Simulation summary

In₅P₂As₃ [#119] / HSE06 / calculated band gap 0.74 eV [observed: In5P2As3 (alloy, F-43m): band gap 0.79 eV (film, 77 K, photoluminescence)]